Calculated properties

Q: What does PBEsol give for Ca4La4IrRu (I4/mmm)?
A: The aggregate shear-wave velocity V<sub>S</sub> is 1.971 km s⁻¹ and the Debye temperature from elastic constants is 200.4 K.

Task: estimate the PBEsol result for MgZnO<sub>2</sub> (P-4m2) (under uniaxial strain of +2% in the [001] direction, other dimensions fixed).
Answer: strain energy E<sub>s</sub> 1.570 meV per atom and σ<sub>uniaxial</sub> (tensile > 0) 2.932 GPa

Q: What does PBEsol give for Ta<sub>2</sub>VN<sub>3</sub> (P-62c)?
A: The wavenumber of the lowest-lying optical phonon at the Brillouin zone centre (negative if imaginary) is 151.4 cm⁻¹, the ρ<sub>ph</sub>(300 K) in the ab plane is 21.46 μΩ·cm, the phonon-limited electrical resistivity ρ<sub>c</sub> at 300 K is 16.93 μΩ·cm, the λ is 0.096 and the electronic mean free path ℓ at 300 K is 21.30 nm.

Task: estimate the PBEsol result for LuNa<sub>2</sub>GaS<sub>4</sub> (I-4) (keeping the LuAg<sub>2</sub>GaS<sub>4</sub> lattice) (remark: without LO-TO splitting).
Answer: highest Γ-point phonon frequency 381 cm⁻¹

Task: estimate the HSE06 result for Ta<sub>8</sub>Zr<sub>3</sub>Nb (C2/m).
Answer: average volume per atom 19 Å3/atom

Task: estimate the PBEsol result for RbBaHgBi (F-43m).
Answer: average electron effective mass 0.16 m_0

Task: estimate the DD-RSH-CAM+SOC result for orthorhombic Bi<sub>2</sub>SiO<sub>5</sub> (Cmc2<sub>1</sub>).
Answer: computed direct band gap 4.674 eV

Task: estimate the PBEsol result for Al3NAs2 (I-4m2) (at 12 GPa).
Answer: average volume per atom 16 Å3/atom

Task: estimate the MACE-MPA-0 (machine-learned potential) result for Ba2PbSrO4 (Cmmm) (remark: doubtful: the cell and its end members may not have kept one structure).
Answer: E<sub>mix</sub> (ref. Ba<sub>3</sub>SrO<sub>4</sub> and Pb<sub>3</sub>SrO<sub>4</sub>, both Cmmm) -3.323 meV per atom

Q: What does HSE06 give for Hg<sub>2</sub>Zn<sub>2</sub>Se<sub>3</sub>Te (Pm)?
A: The computed direct band gap is 0.749 eV.

Q: What does PET-OMat-S (machine-learned potential) give for Ga<sub>3</sub>SeP<sub>2</sub> (Immm)?
A: The enthalpy of formation is -0.1 eV atom⁻¹.

Task: estimate the SevenNet-0 (machine-learned potential) result for scheelite-type BaMoO4 (I41/a) (+1.6% uniaxial strain along [100]).
Answer: strain energy E<sub>s</sub> 0.632 meV per atom and σ<sub>uniaxial</sub> (tensile > 0) 0.734 GPa

Q: What does HSE06 give for BaScAuTe<sub>3</sub> (Cmcm)?
A: The theoretical density is 6.947 g cm⁻³, the mean nearest-neighbor separation is 2.910 Å, the a-axis lattice constant is 4.387 Å, the lattice parameter b is 14.86 Å, the unit-cell parameter c is 11.18 Å and the ⟨d⟩ from the Sc site to its 6 NNs is 3.001 Å.

Task: estimate the WC result for BaSc<sub>2</sub>Te<sub>4</sub> (Cccm) (remark: doubtful: it includes the strain energy of another functional's geometry).
Answer: enthalpy of formation -1.2 eV atom⁻¹

Task: estimate the SOGGA result for HfSTe (P-3m1).
Answer: N(E) within ~0.2 eV of E<sub>F</sub> 0.297 states/eV per atom

Task: estimate the vdW-DF-cx result for La<sub>3</sub>AlO (P4/mmm).
Answer: N(E) within ~0.2 eV of E<sub>F</sub> 0.962 states/eV per atom

Q: What does PBEsol give for Ti4TaC4 (I4/m)?
A: The enthalpy of formation is -0.9 eV atom⁻¹.

Task: estimate the optPBE-vdW result for Y<sub>2</sub>PdAg (P4/mmm).
Answer: N(E) within ~0.2 eV of E<sub>F</sub> 0.804 states/eV per atom, arithmetic mean of the Voigt and Reuss shear moduli 29.07 GPa, E<sub>Hill</sub> 77.48 GPa, C11 117.8 GPa, C12 57.09 GPa and C13 60.47 GPa

Task: estimate the GFN1-xTB (tight binding) result for BeSe (P42/mnm) (+2% uniaxial strain along [001]).
Answer: average volume per atom 18 Å3/atom

Task: estimate the MACE-MPA-0 (machine-learned potential) result for MgHfGa2 (P4/mmm).
Answer: arithmetic mean of the Voigt and Reuss shear moduli 54.55 GPa, E<sub>Hill</sub> 135.9 GPa, C11 141.0 GPa, C12 53.20 GPa, C13 66.18 GPa and C33 149.8 GPa

Q: What does HSEsol give for Ta<sub>2</sub>Nb<sub>2</sub>Mo<sub>3</sub>Pt (Pmmm)?
A: The computed E<sub>g</sub> is 0.0 eV.

Task: estimate the r2SCAN result for Ag<sub>3</sub>GaP<sub>2</sub>O<sub>8</sub> (C2/m).
Answer: mean radius of the first coordination shell around the silver site 2.552 Å

Task: estimate the MS-PBEl result for TiTaRe<sub>2</sub> (Pmmm).
Answer: N(E) within ~0.2 eV of E<sub>F</sub> 0.499 states/eV per atom and ⟨v<sub>F</sub>⟩ 6.003 10⁵ m/s

Q: What does r2SCAN give for HfPd (Pmma)?
A: The average volume per atom is 18 Å3/atom.

Task: estimate the PBEsol result for SnGeSe4 (P-42c).
Answer: C13 23.95 GPa, C33 34.78 GPa, C44 18.47 GPa, VRH Poisson's ratio 0.318, longitudinal sound speed in the polycrystalline material 2.588 km s⁻¹ and aggregate shear-wave velocity V<sub>S</sub> 1.337 km s⁻¹

Q: What does HSE06 give for Zr<sub>2</sub>NiSi (P2<sub>1</sub>/m)?
A: The enthalpy of formation is -0.7 eV atom⁻¹.

Task: estimate the AM05+SOC result for TiBiSe<sub>2</sub> (P-6m2).
Answer: net magnetization 0.1 Bohr magnetons per atom

Task: estimate the AFQMC result for cubic perovskite MgTiO<sub>3</sub>.
Answer: average volume per atom 11 Å3/atom
In experiments on MgTiO3 (R-3), the volume is 10.26 Å³/atom (diffraction).

Task: estimate the r²SCAN+rVV10 result for FeCu<sub>2</sub>Ga<sub>4</sub> (I4/mmm) (keeping the FeCu<sub>2</sub>Al<sub>4</sub> lattice) (remark: doubtful: the cells may be in different spin or electronic states, so their differences needn't come from the stated change).
Answer: net magnetization 0.2 Bohr magnetons per atom

Task: estimate the r2SCAN result for Hg<sub>2</sub>SSe (I-42d).
Answer: a-axis lattice constant 6.057 Å, unit-cell parameter c 12.10 Å, theoretical density 7.667 g cm⁻³, mean nearest-neighbor separation 2.597 Å and average distance d<sub>avg</sub> from Hg to the 4 nearest atoms 2.622 Å

Q: What does r²SCAN-L give for Mo3AlGa2Sb3 (Fmm2)?
A: The N(E) within ~0.2 eV of E<sub>F</sub> is 0.126 states/eV per atom.

Task: estimate the SOGGA result for TiPtNi<sub>2</sub> (P4/mmm) (remark: without LO-TO splitting).
Answer: highest Γ-point phonon frequency 252 cm⁻¹